rVV10 run on Ti2SSe3 (Pm), -1.5% uniaxial strain along [100] finished: unit-cell edge length a = 5.930 Å, cell parameter along the b axis = 3.550 Å, lattice parameter c = 6.148 Å, mass density = 4.680 g/cm3, average nearest-neighbor distance ⟨d_NN⟩ = 2.509 Å, min. Se–1NN distance = 2.572 Å
PBEsol run on CsKLi2Sn2S4 (Cm) finished: unit-cell edge length a = 15.29 Å, cell parameter along the b axis = 3.977 Å, lattice parameter c = 9.328 Å, mass density = 3.410 g/cm3, average nearest-neighbor distance ⟨d_NN⟩ = 2.615 Å, ∠(a, c) of the conventional cell = 108.7 °
PBEsol run on Mn5Fe (Cmmm) (remark: doubtful) finished: unit-cell edge length a = 3.496 Å, cell parameter along the b axis = 10.57 Å, lattice parameter c = 3.433 Å, mass density = 8.648 g/cm3, average nearest-neighbor distance ⟨d_NN⟩ = 2.435 Å
r2SCAN run on SnSi7C8 (R3m) finished: unit-cell edge length a = 3.140 Å, lattice parameter c = 61.88 Å, mass density = 3.879 g/cm3, average nearest-neighbor distance ⟨d_NN⟩ = 1.893 Å
r2SCAN run on KNaPb2Br6 (R3), +1.6% [1-100] uniaxial strain finished: unit-cell edge length a = 7.871 Å, lattice parameter c = 20.46 Å, mass density = 4.387 g/cm3, average nearest-neighbor distance ⟨d_NN⟩ = 3.034 Å, min. Pb–1NN distance = 3.009 Å, longest Pb–neighbour distance in the first coordination sphere = 3.071 Å
r2SCAN run on Sc4InN5 (I4/m) finished: unit-cell edge length a = 7.187 Å, lattice parameter c = 4.536 Å, mass density = 5.169 g/cm3, average nearest-neighbor distance ⟨d_NN⟩ = 2.215 Å
r2SCAN run on Mg4Al3GaAs4O4 (P1) finished: unit-cell edge length a = 5.996 Å, cell parameter along the b axis = 6.257 Å, lattice parameter c = 7.117 Å, mass density = 3.803 g/cm3, average nearest-neighbor distance ⟨d_NN⟩ = 2.050 Å
r2SCAN run on SrAg5 (F-43m) finished: unit-cell edge length a = 7.941 Å, mass density = 8.317 g/cm3, average nearest-neighbor distance ⟨d_NN⟩ = 2.958 Å, min. Sr–1NN distance = 3.294 Å, longest Sr–neighbour distance in the first coordination sphere = 3.438 Å; vs lab value: SrAg5 (hexagonal, P6/mmm): density 8.16 g/cm³
PBEsol run on NaNiTiS4 (Cm), at 2.5 GPa finished: unit-cell edge length a = 13.45 Å, cell parameter along the b axis = 3.358 Å, lattice parameter c = 5.560 Å, mass density = 3.454 g/cm3, average nearest-neighbor distance ⟨d_NN⟩ = 2.352 Å, mean distance between the nickel site and the 6 closest atoms = 2.316 Å
r2SCAN run on SrHgSi (P63/mmc), +0.8% [0001] uniaxial strain (remark: doubtful: the k-mesh, or the interpolation on it, may be too coarse) finished: unit-cell edge length a = 4.484 Å, min. Hg–1NN distance = 2.589 Å, longest Hg–neighbour distance in the first coordination sphere = 2.589 Å, mean transverse strain ε_trans = -0.110 %
r2SCAN run on Mg3ZnO4 (Pmmm), +1.2% (001) biaxial strain finished: unit-cell edge length a = 3.021 Å, cell parameter along the b axis = 4.264 Å, lattice parameter c = 5.927 Å, mass density = 4.400 g/cm3, average nearest-neighbor distance ⟨d_NN⟩ = 2.109 Å, min. Mg–1NN distance = 2.092 Å
r2SCAN run on tetragonal GeO2, +0.8% [001] uniaxial strain finished: unit-cell edge length a = 4.402 Å, lattice parameter c = 2.901 Å, mass density = 6.180 g/cm3, average nearest-neighbor distance ⟨d_NN⟩ = 1.889 Å, min. Ge–1NN distance = 1.889 Å, longest Ge–neighbour distance in the first coordination sphere = 1.904 Å; vs lab value: unstrained GeO2 (rutile, P42/mnm): a = 4.39, c = 2.86 Å; unstrained GeO2 (tetragonal, P42/mnm): density 6.239 g/cm³ (298 K)
r2SCAN run on Ge4SnC3 (P3m1) finished: unit-cell edge length a = 3.488 Å, lattice parameter c = 11.95 Å, mass density = 5.875 g/cm3, average nearest-neighbor distance ⟨d_NN⟩ = 1.984 Å
r2SCAN run on LaAgSi (I41md), +1.2% (001) biaxial strain finished: unit-cell edge length a = 4.375 Å, lattice parameter c = 15.15 Å, mass density = 6.294 g/cm3, average nearest-neighbor distance ⟨d_NN⟩ = 2.785 Å, min. La–1NN distance = 3.317 Å, longest La–neighbour distance in the first coordination sphere = 3.355 Å
r2SCAN run on Al3NAs2 (I-4m2), at 12 GPa finished: unit-cell edge length a = 3.645 Å, lattice parameter c = 14.45 Å, mass density = 4.233 g/cm3, average nearest-neighbor distance ⟨d_NN⟩ = 2.140 Å, min. N–1NN distance = 1.960 Å, longest N–neighbour distance in the first coordination sphere = 1.960 Å
r2SCAN run on Ga2SbS4 (I4/m), +0.8% biaxial strain in the (001) plane finished: unit-cell edge length a = 7.471 Å, lattice parameter c = 6.085 Å, mass density = 3.809 g/cm3, average nearest-neighbor distance ⟨d_NN⟩ = 2.364 Å, min. S–1NN distance = 2.296 Å, longest S–neighbour distance in the first coordination sphere = 2.296 Å
r2SCAN run on Mo2CuAl9 (P312) finished: unit-cell edge length a = 4.863 Å, lattice parameter c = 8.714 Å, mass density = 4.636 g/cm3, average nearest-neighbor distance ⟨d_NN⟩ = 2.684 Å
r2SCAN run on RbO2Cl (Cmcm), +0.5% (001) biaxial strain finished: unit-cell edge length a = 6.381 Å, cell parameter along the b axis = 6.494 Å, lattice parameter c = 7.781 Å, mass density = 3.150 g/cm3, average nearest-neighbor distance ⟨d_NN⟩ = 1.919 Å, min. O–1NN distance = 1.573 Å
r²SCAN+rVV10 run on MnSnS4 (P2/m) finished: unit-cell edge length a = 5.723 Å, cell parameter along the b axis = 3.534 Å, lattice parameter c = 6.130 Å, mass density = 4.044 g/cm3, average nearest-neighbor distance ⟨d_NN⟩ = 2.410 Å, ∠(a, c) of the conventional cell = 90.27 °
r2SCAN run on Y2Rh3Ge (R-3m) finished: unit-cell edge length a = 5.572 Å, lattice parameter c = 11.82 Å, mass density = 8.767 g/cm3, average nearest-neighbor distance ⟨d_NN⟩ = 2.661 Å, average bond length from Rh to its 12 closest atoms = 2.895 Å; vs lab value: a = 5.552, c = 11.82 Å (X-ray diffraction)
r2SCAN run on Ta3B4 (Immm) finished: unit-cell edge length a = 3.135 Å, cell parameter along the b axis = 3.286 Å, lattice parameter c = 14.00 Å, mass density = 13.49 g/cm3, average nearest-neighbor distance ⟨d_NN⟩ = 2.063 Å; vs lab value: a = 3.133 Å (on the paper's own axes), density 13.5 g/cm³ (D7b, orthorhombic)
r2SCAN run on Ba2MgInAu4Zn4 (C2/m) finished: unit-cell edge length a = 17.21 Å, cell parameter along the b axis = 4.522 Å, lattice parameter c = 7.858 Å, mass density = 8.881 g/cm3, average nearest-neighbor distance ⟨d_NN⟩ = 2.812 Å, ∠(a, c) of the conventional cell = 116.5 °
r2SCAN run on AgAuAl2O4 (P-6m2), +3% uniaxial strain along [0001] finished: unit-cell edge length a = 2.875 Å, lattice parameter c = 12.61 Å, mass density = 7.780 g/cm3, average nearest-neighbor distance ⟨d_NN⟩ = 1.987 Å, min. Ag–1NN distance = 2.173 Å, longest Ag–neighbour distance in the first coordination sphere = 2.173 Å
PBEsol run on SrH4O2Br2 (C2/m) finished: unit-cell edge length a = 9.702 Å, cell parameter along the b axis = 9.311 Å, lattice parameter c = 4.516 Å, mass density = 2.519 g/cm3, average nearest-neighbor distance ⟨d_NN⟩ = 1.440 Å, ∠(a, c) of the conventional cell = 113.6 °